First-principles data

crystal; space group; system; theory; remark; result; measured
SnGe2Te3; Cm; (010) surface, 8.6 Å film; PW91; -; ionization potential (IP) 4.47 eV; -
CRu₃Sc; Pm-3m; hafnium-for-scandium substitution (HfSc), x_Hf = 25%; GGA-PBE; -; "cell length a 4.076 Å; average bond length at the dopant site (12 nearest neighbors) 2.864 Å; volume change per atom -0.005 %"; -
O₅Ta₂; Pmmn; (010) face, 6.5 Å thick; HSE06@PBE; -; ionization potential (IP) 6.82 eV; -
TiMoN2; P-6m2; -; PET-OMAD-S (machine-learned potential); -; frequency of the lowest Γ-point optical mode (negative values denote imaginary frequencies) 229.6 cm-1; -
L12 AuAg3; Pm-3m; (111) surface, 7.0 Å film; GGA-PBEsol; -; "mean NN distance 2.856 Å; vertical distance between the film's topmost and bottommost nuclei 4.674 Å; minimum interatomic distance 2.845 Å"; -
Mg2ZnO3; Cc; -; GGA-PBEsol; -; "cell length a 9.794 Å; cell length b 5.655 Å; lattice parameter c 6.099 Å"; -
HgY; Pm-3m; neutral oxygen interstitial (Oᵢ), 32-atom simulation cell; r2SCAN meta-GGA; -; D(E) averaged from about 0.4 eV below to about 0.4 eV above EF 0.692 states/eV per atom; -
As₂Ni; -; (111) thin film, approx. thickness 10 Å, Bi instead of the outermost As; r2SCAN meta-GGA; -; work function Φ 3.97 eV; -
Al₂Ga₃InN₆; Cm; -; GGA-PBE; -; "cell length a 16.93 Å; cell length b 3.236 Å; lattice parameter c 5.264 Å"; -
β1-AlCu₃; Fm-3m; neutral aluminum-on-copper antisite defect (AlCu) (next to 8 Cu), 32-atom cell, Al-rich growth conditions; GGA-PBEsol; doubtful: it includes the strain energy of another functional's geometry; formation enthalpy -0.61 eV; -
I₆Na₂Re; -; freestanding sheet; GGA-PBE; -; magnetic moment 0.33 μ_B/atom; -
Ga₂O₃; -; (100) thin film, ~12 Å thick; HSE06@PBE; -; calculated electronic band gap 4.19 eV; -
hcp Hf; P63/mmc; neutral Hf vacancy, 36-atom cell; GGA-PBE; -; "average displacement of first-nearest-neighbor atoms away from the defect site -0.012 Å; maximum displacement of a host atom from its unrelaxed position 0.032 Å"; -
S₄Se₄SiSn₃; P1; -; MACE-MPA-0 (machine-learned potential); -; "Hill-averaged shear modulus GH 9.35 GPa; Hill-averaged Young's modulus 23.08 GPa; maximum zone-centre phonon frequency ω_max of the modelled cell 469.6 cm-1; mixing enthalpy with respect to P1 SiSSe and P1 SnSSe -21.18 meV per atom"; -
FeSe; P63mc; (10-10) surface, 10.1 Å film; GGA-PBE; not the ground state; work function Φ 5.04 eV; FeSe (P4/nmm): work function 5.05 eV (on the (001) face, by laser photoemission, on a cleaved crystal)
CuIrLu₄Zn₂; R-3m; -; GGA-PBEsol; -; "Hill-averaged shear modulus GH 45.66 GPa; Hill-averaged Young's modulus 118.1 GPa; elastic constant C11 162.4 GPa; elastic constant C12 66.26 GPa; elastic constant C13 56.32 GPa; elastic constant C33 174.9 GPa"; -